Simulation summary

Crystal	Symmetry	lab value	Method	E<sub>form</sub> [eV atom⁻¹]
HfRh	Pm-3m	formation enthalpy = -192 kJ/mol, or -0.996 eV per atom (give or take 0.023)	HSE06, corrected for spin-orbit coupling	-0.99
Rb<sub>2</sub>AgVS<sub>4</sub>	Fddd	-	rev-vdW-DF2	-1.02
lithium tetraborate	I4<sub>1</sub>cd	formation enthalpy = -804 kcal/mol (298 K)	rVV10	-2.53
USi3	Pm-3m	formation enthalpy = -128.9 kJ/mol (tellurium reaction calorimetry)	r²SCAN+D3	-0.34